DFT results

CsTaSBr4 (space group No. 5) | hybrid DFT (HSE06) | theoretical least direct gap: 3.35 eV | theoretical band gap with spin-orbit coupling: 3.17 eV
ZnCN2 (space group No. 122) | PBE0 | theoretical least direct gap: 6.00 eV | density: 3.26 g/cm³ | energy above competing phases: -88 meV/atom
Hf3SnO8 (space group No. 1) | PBE0 | theoretical least direct gap: 6.19 eV | density: 9.29 g/cm³ | energy above competing phases: 35 meV/atom
delafossite CuGaO2 (space group No. 166) | r²SCANh | theoretical least direct gap: 3.35 eV | theoretical band gap with spin-orbit coupling: 2.18 eV | density: 6.34 g/cm³ | energy above competing phases: -20 meV/atom; vs expt.: band gap = 2.55 eV (powder, optical absorption), density = 6.034 g/cm³ (X-ray); CuGaO2 (Pna21): band gap = 1.47 eV (powder, diffuse reflectance absorption edge)
Rb2AgLuF6 (space group No. 87) | hybrid DFT (HSE06) | theoretical least direct gap: 5.26 eV | theoretical band gap with spin-orbit coupling: 4.95 eV | density: 5.03 g/cm³ | energy above competing phases: -1 meV/atom
Rb2Sn2S3 (space group No. 14) | hybrid DFT (HSE06) | theoretical least direct gap: 2.70 eV
BaLaCuSe3 (space group No. 62) | hybrid DFT (HSE06) | theoretical least direct gap: 1.94 eV
Cd2ZnSe3 (space group No. 44) | hybrid DFT (HSE06) | theoretical least direct gap: 1.65 eV | theoretical band gap with spin-orbit coupling: 1.53 eV | density: 5.42 g/cm³ | energy above competing phases: 8 meV/atom; vs expt.: Cd2ZnSe3 (alloy, P63mc): band gap = 1.99 eV (295 K, photoluminescence)
SiSe (space group No. 36) | vdW-DF-cx | theoretical least direct gap: 0.89 eV | theoretical band gap with spin-orbit coupling: 0.85 eV
BaYCuTe3 (space group No. 63) | hybrid DFT (HSE06) | theoretical least direct gap: 1.50 eV
Rb2HfSi3O9 (space group P63/m) | hybrid DFT (HSE06) | theoretical least direct gap: 6.82 eV | theoretical band gap with spin-orbit coupling: 6.57 eV | density: 4.31 g/cm³ | energy above competing phases: -38 meV/atom
Th3P2N2 (space group R-3m) | hybrid DFT (HSE06) | theoretical least direct gap: 1.79 eV
monazite-type LaAsO4 (space group P21/c) | DFT (r2SCAN) | theoretical least direct gap: 5.17 eV
alpha-GaN | hybrid DFT (HSE06) | theoretical least direct gap: 3.24 eV; vs expt.: band gap = 3.5 eV (bulk)
SrCu2O2 (space group No. 141) | hybrid DFT (HSE06) | theoretical least direct gap: 3.19 eV | theoretical band gap with spin-orbit coupling: 3.14 eV; vs expt.: band gap = 3.2 eV (p-type), band gap = 3.3 eV
Mg2SnS4 (space group No. 62) | hybrid DFT (HSE06) | theoretical least direct gap: 3.25 eV | theoretical band gap with spin-orbit coupling: 3.23 eV; vs expt.: band gap = 2.05 eV (orthorhombic, approximate)